Calculated properties

LDA run on Mg2Zn3S5 [I-4m2], (100) surface, 5.8 Å film (remark: doubtful: it includes the strain energy of another functional's geometry) finished: surface energy per unit area = 0.80 J/m^2
vdW-DF run on Mg-La compound MgLa2 [Cmcm, #63], (001)-oriented surface, 8.6 Å film (remark: doubtful: the cells may differ in a second way, such as a distortion that only some of them made, so their differences needn't come from the stated change) finished: density of states N(E) averaged over approximately E_F ± 0.2 eV = 1.573 states/eV per atom
TASK run on Ca2MgTe3 [Immm] finished: median energy of optical transitions = 6.441 eV
HSE06 run on Ti-Co-Ir-Rh compound Ti8CoIr7Rh8 [P2, #3] finished: calculated band gap E_g = 0.00 eV
HISS run on Sn2GeS2Se4, Bi substituting for Sn in a sheet, 7.14% Bi finished: calculated largest spacing between adjacent energy levels near the Fermi level = 0.830 eV, net magnetic moment of the simulation cell (spin only) = 1 μ_B, maximum local spin moment = 0.161 μ_B
r²SCAN+D3(BJ) run on hafnium tin selenide (HfSn2Se6) [P-3m1, #164], neutral selenium vacancy (site 1 of 3), 36-atom cell (remark: doubtful: the moment doesn't fit the electron count, so bands are partly filled on this k-mesh) finished: net magnetic moment of the simulation cell (spin only) = 1.237 μ_B, maximum local spin moment = 0.139 μ_B
PET-OMat-S (machine-learned potential) run on Cu2Sb-type manganese aluminum germanide finished: volume per atom = 14.9 Å³/atom; vs expt.: volume = 15.15 Å³/atom (diffraction)
HSEsol run on InSb3Se6 [P21/m], (010) surface, 8.2 Å film finished: EA = 3.98 eV
optB88-vdW run on La-Ni-Zn compound LaNi2Zn5, slab model of the (010) surface, about 7 Å thick (on the ordered crystal's own axes), with Cd for the outermost Zn finished: calculated band gap E_g = 0.00 eV
r²SCAN+SOC run on ordered W0.25Mo0.75C(100) surface [Pmn21, #31], 7.2 Å film (remark: doubtful: it includes the strain energy of another functional's geometry) finished: surface energy per unit area = 3.66 J/m^2
r²SCAN run on stannite Ag2CdGeSe4(100) surface, 5.9 Å film finished: ionisation energy = 5.75 eV
BLYP run on MnHfSb2 [P-3m1], (10-10) surface, 10.3 Å film (remark: doubtful: it includes the strain energy of another functional's geometry) finished: surface energy per unit area = 0.51 J/m^2
PBEsol+DMFT run on ordered Mn2Ga0.5Al2.5(100) surface [C2/m, #12], 17.7 Å film finished: largest screened d-shell local moment in the paramagnetic phase = 3.571 μ_B, largest instantaneous d-shell magnetic moment = 3.695 μ_B
PBEsol run on Zr2S [P63/mmc], neutral Zr vacancy, 24-atom cell, S-rich finished: defect formation energy = 1.46 eV
PBEsol run on potassium magnesium tin telluride (K2MgSnTe4) [I-42m, #121] finished: elastic modulus C33 = 51.19 GPa, elastic modulus C44 = 10.07 GPa, Voigt-Reuss-Hill Poisson ratio ν_VRH = 0.252, aggregate compressional wave velocity V_P = 2.741 km/s, polycrystalline shear wave velocity = 1.578 km/s, Θ_D (elastic) = 162.9 K
r²SCAN run on Tl5F3Br2(010) surface [C2/m, #12], 6.4 Å film finished: calculated band gap E_g = 2.37 eV